DFT results

C14H14N4O6 (P-1), 1.5 GPa by PET-OMat-S+D3(BJ) (machine-learned potential) (remark: without LO-TO splitting) → highest-frequency Γ mode without LO–TO splitting 3357 1/cm
O3-NaCoO2, uniaxially strained by +1% along [1-100], zero transverse strain by GGA-PBEsol (remark: without LO-TO splitting) → highest-frequency Γ mode without LO–TO splitting 571 1/cm; vs observed: unstrained NaCoO2 (R-3m): highest zone-centre phonon 586 cm⁻¹ (powder, Raman scattering)
MnCo7 (P-6m2) by MACE-MPA-0 (machine-learned potential) (remark: without LO-TO splitting) → highest-frequency Γ mode without LO–TO splitting 231 1/cm
C22H19NOSe (P1), 2 GPa by r2SCAN+D3(BJ) (remark: without LO-TO splitting) → highest-frequency Γ mode without LO–TO splitting 3228 1/cm
Ca2Sc3O6 (C2/m) by GGA-PBEsol (remark: without LO-TO splitting) → highest-frequency Γ mode without LO–TO splitting 507 1/cm
Au6Si (R-3m) by SevenNet-l3i5 (machine-learned potential) (remark: without LO-TO splitting) → highest-frequency Γ mode without LO–TO splitting 128 1/cm
TaNb2VN4 (Pmm2), at 9 GPa by r²SCAN (remark: without LO-TO splitting) → highest-frequency Γ mode without LO–TO splitting 688 1/cm
ordered In0.5Sc0.5N (P-3m1) by PET-OMat-S (machine-learned potential) (remark: without LO-TO splitting) → highest-frequency Γ mode without LO–TO splitting 542 1/cm
Mg2GeSe4 (Fd-3m) by SevenNet-0 (machine-learned potential) (remark: without LO-TO splitting) → highest-frequency Γ mode without LO–TO splitting 257 1/cm
CBrN (I4mm), at 4 GPa by optB88-vdW (remark: without LO-TO splitting) → highest-frequency Γ mode without LO–TO splitting 2177 1/cm; vs observed: CBrN (Pmmn) at ambient pressure: highest zone-centre phonon 2190 cm⁻¹ (polycrystal, 78 K, Raman)
MgHf3Pt2 (P4/mmm) by optB88-vdW (remark: without LO-TO splitting) → highest-frequency Γ mode without LO–TO splitting 289 1/cm
ordered GeS0.5Se0.5 (R3m) by LDA (remark: without LO-TO splitting) → highest-frequency Γ mode without LO–TO splitting 272 1/cm
Sr2SeI2 (P-3m1) by PET-OMat-S+D3(BJ) (machine-learned potential) (remark: without LO-TO splitting) → highest-frequency Γ mode without LO–TO splitting 167 1/cm
ZrTi2S (Cmcm) by HSE06 (remark: without LO-TO splitting) → highest-frequency Γ mode without LO–TO splitting 355 1/cm
CoNi4 (I4/mmm) by GGA-PBEsol (remark: without LO-TO splitting) → highest-frequency Γ mode without LO–TO splitting 295 1/cm
Mg2CdHgSe4 (I-42m) by r²SCAN (remark: without LO-TO splitting) → highest-frequency Γ mode without LO–TO splitting 279 1/cm
SrLi2Pt (Cmcm) by PET-OMat-S (machine-learned potential) (remark: without LO-TO splitting) → highest-frequency Γ mode without LO–TO splitting 386 1/cm
Cu2GeSn3O6 (Cm) by MACE-MPA-0 (machine-learned potential) (remark: without LO-TO splitting) → highest-frequency Γ mode without LO–TO splitting 560 1/cm
CoNiPt2 (P-6m2) by SevenNet-l3i5 (machine-learned potential) (remark: without LO-TO splitting) → highest-frequency Γ mode without LO–TO splitting 268 1/cm
V5CuCo4 (P4/mmm) by GGA-PBEsol (remark: without LO-TO splitting) → highest-frequency Γ mode without LO–TO splitting 302 1/cm
Pd3RuTe6 (Cm) by MACE-MPA-0 (machine-learned potential) (remark: without LO-TO splitting) → highest-frequency Γ mode without LO–TO splitting 161 1/cm
HfPd3Te2Se6 (P1) by PET-OMAD-S (machine-learned potential) (remark: without LO-TO splitting) → highest-frequency Γ mode without LO–TO splitting 236 1/cm
SrBaZrVO6 (F-43m) by PET-OMat-S (machine-learned potential) (remark: without LO-TO splitting) → highest-frequency Γ mode without LO–TO splitting 774 1/cm
MnRhCoSi (F-43m) by MACE-MPA-0 (machine-learned potential) (remark: without LO-TO splitting) → highest-frequency Γ mode without LO–TO splitting 291 1/cm
La2AsTe (P63/mmc) by HSE06 (remark: without LO-TO splitting) → highest-frequency Γ mode without LO–TO splitting 177 1/cm
4H-ZnS (P63mc), -1% uniaxial strain along [0001] by GGA-PBEsol (remark: without LO-TO splitting) → highest-frequency Γ mode without LO–TO splitting 341 1/cm; vs observed: unstrained ZnS (F-43m): highest zone-centre phonon 278 cm⁻¹ (at 16 K, by Raman scattering)
FeRu3 (Pmm2) by MACE-MPA-0 (machine-learned potential) (remark: without LO-TO splitting) → highest-frequency Γ mode without LO–TO splitting 189 1/cm
MgSc3Au2 (P4/mmm) by PET-OMat-S (machine-learned potential) (remark: without LO-TO splitting) → highest-frequency Γ mode without LO–TO splitting 258 1/cm
Mn3Co4Ni5 (Pmm2) by PET-OMat-S (machine-learned potential) (remark: without LO-TO splitting) → highest-frequency Γ mode without LO–TO splitting 282 1/cm
Cd2Pb2SSe3 (P3m1) by GGA-PBEsol (remark: without LO-TO splitting) → highest-frequency Γ mode without LO–TO splitting 218 1/cm
Sc2In3YP6 (P3m1) by MACE-MPA-0 (machine-learned potential) (remark: without LO-TO splitting) → highest-frequency Γ mode without LO–TO splitting 294 1/cm
SrCd6Zn4 (P-6m2) by GGA-PBEsol (remark: without LO-TO splitting) → highest-frequency Γ mode without LO–TO splitting 168 1/cm